Calculated properties

cubic BaTiO3 (space group Pm-3m) (-2.4% biaxial strain in the (001) plane) was studied in rSCAN (remark: doubtful), where its harmonic mean of the directional hole effective masses equals 1.162 m0.

TlGe₃VO₉ (space group P6̄c2, #188) was studied in r²SCAN, where its net magnetic moment μ equals 0.00 μB/atom.

Nb₂AsP (space group Imm2, #44) (-2.25% equibiaxial strain in (001), other strain components zero) was studied in PET-OMAD-S (machine-learned potential), where its energy relative to the unstrained structure equals 22.82 meV per atom and its average in-plane stress (tensile positive) equals -10.47 GPa.

RuCo₆Ni (space group Pm, #6) (-0.75% strain applied along the [001] axis) was studied in GGA-PBEsol, where its largest Co–ligand distance in the first coordination shell equals 2.529 Å and its strain averaged over the two transverse directions equals 0.160 %.

Within r²SCAN, Hf₃Zr₃N₄O₆ (space group Cm, #8) ([001]–[100] shear strain: +1.5%) (remark: doubtful) is found to have a harmonic mean of the directional hole effective masses of 1.405 m0.

rutile HfO2 (space group P42/mnm) (-2% uniaxial strain along [100]) was studied in GGA-PBEsol (remark: without LO-TO splitting), where its highest optical phonon frequency at Γ equals 804 cm⁻¹. In the lab, unstrained HfO2 (P21/c) shows a highest zone-centre phonon of 773 cm⁻¹ (Raman scattering).

Within DFT-LDA, Cd₄Te₃Se (space group P4̄3m, #215) ([001]–[110] shear strain: +3.6%) is found to have a harmonic mean of the directional hole effective masses of 0.117 m0.

ZnGaPS (space group R3m) (-0.5% biaxial strain in the (0001) plane) was studied in DFT-LDA, where its cell volume per atom equals 19.2 Å³/atom.

Within r²SCAN, Pb₃ZrTi₂O₉ (space group Cmmm, #65) is found to have a conduction-band effective mass of 0.74 m0.

monoclinic NiP₂ was studied in GGA-PBE, where its ΔHf equals -0.38 eV/atom. In experiments on NiP2 (C2/c), the formation enthalpy is -30.9 kcal/mol (298 K).

Within PBE+D3(BJ), HfPtSe₃Te (space group P3m1, #156) (+2% equibiaxial strain in (0001), other strain components zero) is found to have a density of electronic states g(E) within roughly 0.2 eV on either side of the Fermi level of 0.192 states/eV per atom, an energy relative to the unstrained structure of 8.763 meV per atom and an average in-plane stress (tensile positive) of 2.909 GPa.

HfTaC₂ (space group R3̄m, #166) was studied in GGA-PBEsol, where its ρ equals 13.75 g/cc, its mean nearest-neighbour distance equals 2.248 Å, its lattice parameter along the a axis equals 3.195 Å and its average distance from the Hf site to its 6 nearest neighbors equals 2.292 Å. In the lab, Ta0.5Hf0.5C (alloy, rock salt, Fm-3m) shows a density of 13.6 g/cm³ (X-ray diffraction).

Within GGA-PBE, La2FeScO6 (space group R-3) (+1.5% uniaxial strain along [0001]) (remark: doubtful: the run may have ended in a false, metastable or unconverged electronic or spin state) is found to have a strain averaged over the two transverse directions of -0.430 %.

Ag₂ClBr (space group P4/mmm, #123) was studied in HSE06@PBE (remark: doubtful: the step to a band edge, which was taken from another method's bands, may not hold here), where its calculated electronic band gap equals 1.25 eV.

Within revPBE, α-SnS (space group Pnma, #62) (+0.5% strain applied along the [001] axis) is found to have a harmonic mean of the directional hole effective masses of 0.305 m0. Experimentally, unstrained SnS (orthorhombic, Pnma) has a hole mass of 0.95 m_e (density-of-states).

CuInSnO₄ (space group Pmc2₁, #26) (at 2.5 gigapascals) was studied in r²SCAN, where its largest Cu–ligand distance in the first coordination shell equals 2.256 Å and its relative change in volume ΔV/V0 equals -1.916 %.